SrZnSb (P6_3/mmc, hexagonal) / DFT (r2SCAN) / cell volume per atom 27.7 Å³ per atom
HfSnS4 (I-4, tetragonal) / DFT (PBEsol) / ΔE_f -0.74 eV atom⁻¹
NaTlSe2 (R3m) / r2SCAN-L (remark: doubtful: the gap is so narrow that the bands may be inverted) / harmonic average of the effective mass of holes over crystal directions 0.656 m0
chalcopyrite-type ZnSnSb2, -1% axial strain in the [110] direction / PET-MAD-S 1.6+D3(BJ) (machine-learned potential) / cell volume per atom 30.7 Å³ per atom
TiMoSi2 (Pmm2, orthorhombic) / PET-MAD-S 1.6 (machine-learned potential) (remark: without LO-TO splitting) / highest Γ-point phonon frequency 424 cm-1
Y2C3N6 (C2/m, monoclinic), (001) biaxial strain, ε = +2.4% / DFT (PBEsol) / static relative permittivity 11.6
PdSe2 (P2_1/c, monoclinic) / DFT-LDA (remark: doubtful: it relaxed to a cell whose proportions differ from the given one's by over 8%; without LO-TO splitting) / highest Γ-point phonon frequency 225 cm-1 [measured: PdSe2 (orthorhombic puckered pentagonal layered, Pbca): highest zone-centre phonon = 271.5 cm⁻¹ (300 K, Raman)]
Ca2Rh3Cd (R-3m, rhombohedral) / r2SCAN+D3(BJ) / ΔE_f -0.41 eV atom⁻¹
GaInS2 (R-3m, rhombohedral) / optB88-vdW / G_VRH 19.94 GPa / E_VRH 53.29 GPa / single-crystal elastic constant C11 86.45 GPa / single-crystal elastic constant C12 42.64 GPa / single-crystal elastic constant C13 37.99 GPa / single-crystal elastic constant C33 78.37 GPa
SnPbGeTe3 (Cc, monoclinic) / DFT (r2SCAN) / aggregate compressional wave velocity V_P 2.798 km s⁻¹ / speed of sound (shear waves, polycrystal) 1.623 km s⁻¹ / Debye characteristic temperature from elastic data 167.8 K
Rh3CuAl4 (P4/mmm, tetragonal) / DFT (PBEsol) / ΔE_f -0.88 eV atom⁻¹
MgRuAl (Pmmm, orthorhombic) / hybrid DFT (HSE06) / aggregate compressional wave velocity V_P 6.228 km s⁻¹ / speed of sound (shear waves, polycrystal) 3.493 km s⁻¹ / Debye characteristic temperature from elastic data 440.2 K